Computed values

At the r2SCAN+D4 level, cubic rubidium hexabromotellurate shows an atomic volume of 34.9 Å³/atom.
According to GGA-PBEsol, cubic perovskite cesium calcium chloride [Pm3̄m] has an atomic volume of 30.6 Å³/atom.
According to rev-vdW-DF2, LiCa₃OsO₆ [R3̄c] has an atomic volume of 12.0 Å³/atom. As measured, LiCa3OsO6 (R-3c) has a volume of 12.17 Å³/atom (290 K, diffraction).
At the HSE06+D3 level, Gd(NO₃)(OH)₂ [P2₁] shows an atomic volume of 9.8 Å³/atom. Experiment gives it a volume of 10.11 Å³/atom (296 K, diffraction).
According to MACE-MPA-0 (a learned potential that was trained on PBE), at its own relaxed structure and not DFT's, cubic sodium chlorate has an atomic volume of 15.0 Å³/atom. Measurements on it find a volume of 14.05 Å³/atom (diffraction).
According to PBE0, D022 TaAl3 [I4/mmm] has an atomic volume of 15.7 Å³/atom. In experiments on it, the volume is 15.75 Å³/atom (293 K, diffraction).
According to revPBE, K₂AgIn₃Se₆ [C2/c] has an atomic volume of 33.4 Å³/atom. As measured, it has a volume of 29.69 Å³/atom (293 K, diffraction).
At the GGA-PBEsol level, Ba₂SmInSe₅ [Cmc2₁] shows an atomic volume of 29.3 Å³/atom. Experiment gives it a volume of 29.67 Å³/atom (153 K, diffraction).
At the revPBE+D3 level, graphite (carbon) [P6₃/mmc] shows an atomic volume of 8.5 Å³/atom. Experimentally, C (P63/mmc) has a volume of 8.82 Å³/atom (diffraction).
At the LAK level, RbY(TeO₃)₂ [Pnma] shows an atomic volume of 18.6 Å³/atom. In experiments on it, the volume is 17.90 Å³/atom (298 K, diffraction).
According to PBE+U, M-type hexaferrite PbFe₁₂O₁₉ has an atomic volume of 11.2 Å³/atom. As measured, PbFe12O19 (P63/mmc) has a volume of 10.44 Å³/atom (diffraction).
At the r2SCAN+D3 level, cobalt triphosphide [Im3̄] shows an atomic volume of 14.0 Å³/atom. In experiments on it, the volume is 14.33 Å³/atom (diffraction).
According to GGA-PBEsol, dinickel phosphide [P6̄2m] has an atomic volume of 10.8 Å³/atom. Experimentally, it has a volume of 11.17 Å³/atom (diffraction).
At the B3LYP level, K2Ce(PO4)2 [I41/amd] shows an atomic volume of 16.3 Å³/atom. As measured, it has a volume of 15.86 Å³/atom (diffraction).
At the r²SCAN level, Ru₃Sn₇ [Im3̄m] shows an atomic volume of 20.7 Å³/atom. Measurements on it find a volume of 20.46 Å³/atom (293 K, diffraction).
According to optB88-vdW, Ba3V2O8 [R-3m] has an atomic volume of 15.9 Å³/atom. Measurements on Ba3V2O8 (R-3m) find a volume of 15.79 Å³/atom (diffraction).